compound	symmetry	system	measured	method	remark	result
Zr₂WHfSe₈	-	nanosheet	-	GFN1-xTB (tight binding)	doubtful: the average over energy may be far from the value at the Fermi level itself, and can even change the other way	density of states N(E) averaged over approximately E_F ± 0.2 eV 0.942 states/eV per atom
CrN	P6̄m2, no. 187	on the lattice of WN	CrN (Fm-3m): highest zone-centre phonon = 403 cm⁻¹ (film, 300 K, far-infrared ellipsometry)	MACE-MPA-0 (machine-learned potential)	without LO-TO splitting	highest optical phonon frequency at Γ 300 1/cm
InAlN₂	R3m, no. 160	-	-	DFT-PBE	doubtful	ε(0) 11.6
3R-MoSSe	R3m, no. 160	-1% uniaxial strain along [11-20]	-	DFT-r2SCAN	-	hole effective mass (harmonic mean over directions) 0.751 m_e
Ru₂CoPdSi₈	R3m, no. 160	at 3 GPa	-	DFT-PBEsol	-	density of states N(E) averaged over approximately E_F ± 0.4 eV 0.355 states/eV per atom
CaMn₄Al₈	I4/mmm, no. 139	-	-	DFT-PBE	-	net spin moment 0.00 μB per atom
Pb₂MgSe₂Te	P3̄m1, no. 164	+2.4% uniaxial strain along [0001]	-	DFT-PBEsol	-	calculated min. direct gap 0.831 eV
AlB₃P₄	P6̄m2, no. 187	-	-	DFT-r2SCAN	-	hole effective mass (harmonic mean over directions) 0.560 m_e
Hg₂Cd₂S₃Se	P3m1, no. 156	-	-	SevenNet-l3i5 (machine-learned potential)	-	c44 12.37 GPa; ν (Hill average) 0.367; v_L (polycrystal) 3.369 km s⁻¹; transverse elastic wave velocity in the polycrystal 1.545 km s⁻¹; Θ_D (elastic) 171.5 K
body-centered cubic Au	-	-	-	SCAN	-	density of states at the Fermi level 0.273 states/eV per atom; mean magnitude of the group velocity on the Fermi surface 14.65 10⁵ m/s; c11 163.2 GPa; c12 168.8 GPa; c44 57.35 GPa
Si₃Ge₂Sn	Imm2, no. 44	-1% biaxial strain in the (001) plane	-	PET-OMat-S (machine-learned potential)	-	atomic volume 23.5 Å³ per atom
CoPt	Pm3̄m, no. 221	-	CoPt (CuAuI type, P4/mmm): ordered moment = 1.6 μB (for Co, ordered)	DFT-PBE	-	density of states N(E) averaged over approximately E_F ± 0.2 eV 1.683 states/eV per atom; mean magnitude of the group velocity on the Fermi surface 2.429 10⁵ m/s; spin polarisation of the electronic states near the Fermi level -88.29 %; highest spin moment of any atom 2.033 μB
BaRbFe₄As₄	Cmmm, no. 65	spins ferromagnetic	-	DFT-PBE	-	net spin moment 0.20 μB per atom
MgZnO2	P3m1	-	-	DFT-PBEsol	-	ε(0) 7.6
TiGe	F4̄3m, no. 216	-	-	DFT (LDA)	-	calculated band gap E_g 0.21 eV
K₃Cd₂Cl₇	I4/mmm, no. 139	-	-	DFT-PBE	-	atomic volume 30.1 Å³ per atom
FeCoPt₂	F4̄3m, no. 216	-	-	EAM (force field)	without LO-TO splitting	highest optical phonon frequency at Γ 251 1/cm
VSSe	P6̄m2, no. 187	+2% biaxial strain in the (0001) plane	-	DFT (LDA)	-	net spin moment 0.20 μB per atom
beta-MoSi₂	P6₂22, no. 180	-	MoSi2 (tetragonal, I4/mmm): formation enthalpy = -131.8 kJ/mol (298 K)	optB88-vdW	-	E_f -0.31 eV per atom
In₃Se₂S	Cm, no. 8	-	-	PBE+D3(BJ)	-	distance from indium to the closest atom in its first coordination shell 2.543 angstrom; distance from indium to the furthest atom in its first coordination sphere 2.795 angstrom
RuRhAl2	P4/mmm	at 12 GPa	-	DFT-r2SCAN	-	density of states N(E) averaged over approximately E_F ± 0.2 eV 0.334 states/eV per atom; mean magnitude of the group velocity on the Fermi surface 6.530 10⁵ m/s
Lu₃CuS₃Te₂	P6̄2m, no. 189	+3% biaxial strain in the (10-10) plane	-	MACE-MPA-0 (machine-learned potential)	-	E(ε) − E(0) 5.437 meV atom⁻¹; mean in-plane normal stress in the tension-positive convention 0.983 GPa
NbMoS₃Se	P3m1, no. 156	-	-	PBE+D3(BJ)	-	atomic volume 18.5 Å³ per atom
α-quartz SiO2	P3221	-	C33 = 107.2 GPa (alpha quartz, single crystal), C44 = 58.2 GPa (experiment quoted from Kushibiki et al.), Poisson's ratio = 0.08 (α-quartz, isotropic average), longitudinal speed of sound = 6.05 km/s (quartz, isotropic average), transverse speed of sound = 4.05 km/s (from the elastic constants, on a single crystal), Debye temperature = 570 K (quartz, 298 K, from elastic constants, from room-temperature elastic constants)	DFT-PBEsol	-	c33 114.7 GPa; c44 47.29 GPa; ν (Hill average) 0.159; v_L (polycrystal) 5.586 km s⁻¹; transverse elastic wave velocity in the polycrystal 3.557 km s⁻¹; Θ_D (elastic) 507.2 K